DFT results

Within r2SCAN, MgGeTl2In2O8 in Cm is found to have a V/N of 14.5 Å^3/atom.
Zn3Hg3CdSe7 in R3m was studied in Stillinger-Weber (force field) (remark: without LO-TO splitting), where its maximum zone-center phonon frequency (no LO-TO splitting) equals 319 1/cm.
Mn6LuSe8 in Fm-3m was studied in PET-OMat-S (machine-learned potential) (remark: not the ground state), where its polycrystalline longitudinal sound velocity equals 3.488 km/s, its speed of sound (shear waves, polycrystal) equals 1.608 km/s and its θD from elastic constants equals 174.1 K.
Within PBEsol, NiZr2GeSi in C2/m is found to have a wavenumber of the lowest-lying optical phonon at the Brillouin zone centre (negative if imaginary) of 87.94 1/cm.
Within r2SCAN, Nb3Si5C8 in P3m1 (external pressure of 6 GPa) is found to have a ΔV/V of -2.730 %.
Within r2SCAN, Ag2LaSbTe3S in Pm is found to have a ΔEf of -0.69 eV/atom.
stannite Cu2CdSnS4 in I-42m was studied in PBEsol, where its V/N equals 20.8 Å^3/atom.
Ti2PSn in P63/mmc was studied in PET-MAD-S 1.6 (machine-learned potential) (remark: without LO-TO splitting), where its maximum zone-center phonon frequency (no LO-TO splitting) equals 428 1/cm.
PdPtZr3Hf3 in R3 was studied in RPA@r2SCAN, where its ΔEf equals -0.39 eV/atom.
Within MS-B86bl, PtNi4In in P-6m2 is found to have a net magnetization of 0.17 Bohr magnetons per atom.
PdRhTi6 in Pm-3 (in the V6RhPd lattice) was studied in HSE06, where its incompressibility equals 294 GPa.
potassium metaniobate (KNbO3) in Amm2 (external pressure of 10 GPa) was studied in HSE06, where its longest center-to-vertex distance in the Nb coordination polyhedron equals 2.059 Å and its ΔV/V equals -6.420 %.
Experiment gives unstrained CrN (Fm-3m) a volume of 8.92 Å³/atom (diffraction). Within PET-OMat-S (machine-learned potential), CrN in I4/mmm (+2% biaxial strain in the (110) plane) is found to have a V/N of 9.2 Å^3/atom.
Within PBEsol, CmO2 in Fm-3m (-1.5% biaxial strain in the (111) plane) (remark: doubtful) is found to have a density of states within about 0.2 eV of the Fermi energy of 0.678 states/eV per atom, an average Fermi velocity of 1.912 10⁵ m/s and a spin polarization near EF of 100 %.
FeHfGe in P63/mmc was studied in MACE-MPA-0 (machine-learned potential), where its Hill-averaged shear modulus GH equals 40.34 GPa, its E_VRH equals 109.6 GPa, its stiffness matrix element C11 equals 224.0 GPa, its stiffness matrix element C12 equals 147.4 GPa, its stiffness matrix element C13 equals 81.91 GPa and its stiffness matrix element C33 equals 148.2 GPa.
C13H17Br2N5O2Pt in P-1 (in the C13H17Cl2N5O2Pt lattice) was studied in BEEF-vdW, where its calculated minimum direct energy gap equals 1.510 eV.
Cu3NiPd in C2/c was studied in r2SCAN, where its ΔEf equals -0.01 eV/atom.
Mg7S2Se2Te3 in R3m was studied in PBEsol, where its ΔEf equals -1.06 eV/atom.
AlCr5Si4 in P4/mmm was studied in OFR2, where its calculated Eg equals 0.00 eV.
SnPbCdZnRb4 in Cm was studied in mBJ, where its average electron effective mass equals 0.96 m_0.
In4Pd6SnPb in C2/m was studied in r2SCAN+rVV10, where its density of states within about 0.4 eV of the Fermi energy equals 0.290 states/eV per atom.
CrMgRbI6 in P312 was studied in PBEsol, where its ΔEf equals -1.03 eV/atom.
Within MACE-MPA-0 (machine-learned potential), Al5Ni2Lu in Immm is found to have an incompressibility of 105 GPa.
Within PBEsol, CoRu8 in I4/mmm is found to have a density of states within about 0.2 eV of the Fermi energy of 1.118 states/eV per atom, a Hill-averaged shear modulus GH of 200.3 GPa, an E_VRH of 500.9 GPa, a stiffness matrix element C11 of 637.2 GPa, a stiffness matrix element C12 of 123.3 GPa and a stiffness matrix element C13 of 242.7 GPa.
Within optPBE-vdW, AgPd2Sb in P4/mmm (remark: without LO-TO splitting) is found to have a maximum zone-center phonon frequency (no LO-TO splitting) of 164 1/cm.
Ba2Pd6GaAs in R-3m (-1.5% uniaxial strain along [0001]) was studied in HSE06, where its V/N equals 22.0 Å^3/atom.
NbTaAs2 in Imm2 ((001) in-plane biaxial strain of +1.2%) was studied in PBEsol (remark: without LO-TO splitting), where its maximum zone-center phonon frequency (no LO-TO splitting) equals 268 1/cm.
Within PBEsol, In2GaP2As in Immm (at 15 GPa) is found to have a density of states within about 0.2 eV of the Fermi energy of 0.439 states/eV per atom.
Within PBEsol, Ga2Co3Mn in P-3m1 (+1.2% [1-100] uniaxial strain) (remark: doubtful) is found to have a spin polarization near EF of 38.70 %.
Within r2SCAN+D3(BJ), As4Se2S3 in C2/c (-3.6% [100] uniaxial strain) (remark: doubtful) is found to have an extinction coefficient k at 589 nm of 0.904.
In the lab, Cu2ZnGeSe4 (I-42m) at ambient pressure shows a volume of 21.73 Å³/atom (diffraction). stannite CZGeSe in I-42m (external pressure of 1 GPa) was studied in r2SCAN, where its V/N equals 21.5 Å^3/atom.
Measurements on unstrained AgGaS2 (chalcopyrite, I-42d) find a band gap of 2.55 eV. Within PBEsol, AgGaS2 in P3m1 (+1.5% uniaxial strain along [11-20]) is found to have a calculated Eg of 0.62 eV.